formula  space group  case  experimental value  functional  remark  result
pyrophanite (MnO₃Ti)  R-3  -  density = 4.54 g/cm³ (pyrophanite, specific gravity of mineral), a = 5.126 Å (ilmenite)  r2SCAN meta-GGA  -  density ρ 4.646 g/cm3; mean nearest-neighbor separation 1.927 Å; unit-cell edge length a 5.123 Å; unit-cell parameter c 14.23 Å; mean Ti-site bond distance (CN = 6) 1.989 Å
GeO₆PbZr₂  P4/mmm  -  -  PBE+U  doubtful  harmonic average of the effective mass of holes over crystal directions 1.753 m_0
ordered CdSe₀.₅Te₀.₅  R3m  (0001) plane strained biaxially by +1.5%  -  DFT (PBEsol)  -  unit-cell edge length a 4.518 Å; unit-cell parameter c 21.52 Å; density ρ 5.651 g/cm3; mean nearest-neighbor separation 2.694 Å; smallest first-neighbour distance of tellurium 2.790 Å; longest center-to-vertex distance in the Te coordination polyhedron 2.814 Å
BaBiCdF  P4/nmm  -1% uniaxial strain parallel to [001]  -  DFT (PBE)  -  minimum optical phonon frequency ω_min at the Γ point (imaginary modes negative) 16.34 cm^-1
CGeSn₂  R3m  +2% uniaxial strain parallel to [1-100]  -  DFT-LDA  -  volume 22.0 Å3/atom
NbO₄W  Cmmm  (001) plane strained biaxially by +1%  -  LAK  -  electronic DOS in a window of about ±0.2 eV centered on the Fermi energy 0.486 states/eV per atom
Ir₂Ru  P-3m1  -  -  TPSS  -  calculated electronic band gap 0.00 eV
HfO₆SnSr₂  I4/m  (001) plane strained biaxially by -3%  -  DFT (PBEsol)  -  volume 12.8 Å3/atom
Ge7Si3  R3m  +0.5% biaxial strain in the (11-20) plane  -  DFT (PBE)  -  calculated electronic band gap 0.29 eV
potarite (HgPd)  P4/mmm  -  -  DFT (PBE)  -  bulk elastic modulus 115 GPa
BaO₆PbZr₂  P4/mmm  +1% uniaxial strain parallel to [100]  -  DFT (PBE)  -  calculated direct band gap 3.455 eV
Cd₆SeTe₅  P-3m1  -  -  PET-MAD-S 1.6 (machine-learned potential)  -  bulk elastic modulus 51 GPa
ordered Sn₀.₁₂₅Si₀.₃₇₅Ge₀.₅  P-4m2  -  -  PW91  -  calculated direct band gap 0.346 eV
In3GaSe2S2  P3m1  -  -  PET-MAD-S 1.6+D3(BJ) (machine-learned potential)  -  Voigt–Reuss–Hill shear modulus 17.46 GPa; modulus of elasticity (Hill average) 44.31 GPa; elastic stiffness c11 80.75 GPa; elastic stiffness c12 28.05 GPa; elastic stiffness c13 12.60 GPa; elastic stiffness c33 41.10 GPa
Ag₆FeO₄  P6₃mc  -  -  PBE+U  -  magnetization M 0.00 Bohr magnetons per atom
half-Heusler BiCoHf  F-43m  -  -  r2SCAN meta-GGA  -  volume 19.3 Å3/atom
CsI₃Mg  P6₃/mmc  -  band gap = 4.8 eV (CsNiCl3 type, approximate value)  r²SCANh  -  calculated electronic band gap 4.31 eV
ordered In₀.₅Ga₀.₅Sb  P3m1  at 3 GPa  -  DFT (PBEsol)  -  minimum optical phonon frequency ω_min at the Γ point (imaginary modes negative) 22.01 cm^-1
Ag₅Sr  P6/mmm  -  -  RPBE  -  total density of states (TDOS) at EF 0.425 states/eV per atom
AuCu3-type Ga₃Lu  -  +1.5% uniaxial strain parallel to [111]  unstrained Ga3Lu (Pm-3m): volume = 18.11 Å³/atom (diffraction)  optB88-vdW  -  volume 18.8 Å3/atom
Ga₂GeSnTi₂  P4mm  -  -  DFT (PBEsol)  -  unit-cell edge length a 4.035 Å; unit-cell parameter c 6.483 Å; density ρ 6.711 g/cm3; mean nearest-neighbor separation 2.648 Å; smallest first-neighbour distance of titanium 2.729 Å; longest center-to-vertex distance in the Ti coordination polyhedron 2.871 Å
ordered TiSi₀.₅Ge₀.₅  Immm  -  -  PET-OMAD-S (machine-learned potential)  -  volume 14.8 Å3/atom
ordered Hg₀.₅Zn₀.₅S  P-3m1  -  -  PET-OMAD-S+D3(BJ) (machine-learned potential)  -  minimum optical phonon frequency ω_min at the Γ point (imaginary modes negative) -89.84 cm^-1
FePS₄  -  2D sheet  -  DFT (PBE)  doubtful: it includes the strain energy of another functional's geometry  ΔEf -0.29 eV per atom
Mn₃NRh  Pm-3m  at 3 GPa  -  PBE+rVV10L  -  volume 10.4 Å3/atom
Ag₂Sn₃  P-3m1  -2% uniaxial strain parallel to [11-20]  -  DFT (PBE)  doubtful  energy relative to the unstrained structure 1.080 meV/atom
Al₂Co  P-3m1  -  -  DFT (PBEsol)  -  bulk elastic modulus 124 GPa
AlCu₂GaO₄  C2/m  -  -  DFT (PBE)  doubtful  harmonic average of the effective mass of holes over crystal directions 1.723 m_0
LaBiFe2O6  R3  +1.6% biaxial strain in the (0001) plane, other dimensions held  -  PET-OMat-S (machine-learned potential)  -  energy relative to the unstrained structure 7.025 meV/atom; average in-plane stress (σxx + σyy)/2 (tensile > 0) 5.369 GPa
NbO₈Ti₂V  Cmm2  -  -  MACE-MPA-0 (machine-learned potential)  without LO-TO splitting  highest phonon wavenumber at q = 0 (without LO–TO splitting) 763 cm^-1
NbP₄Ta₂W  P3m1  -  -  r2SCAN meta-GGA  -  electronic DOS in a window of about ±0.2 eV centered on the Fermi energy 0.283 states/eV per atom
N₄Ta₃W  Imm2  ε_biax = +2% in the (010) plane, all other strains zero  -  DFT (PBEsol)  -  electronic DOS in a window of about ±0.2 eV centered on the Fermi energy 0.293 states/eV per atom; energy relative to the unstrained structure 21.62 meV/atom; average in-plane stress (σxx + σyy)/2 (tensile > 0) 15.91 GPa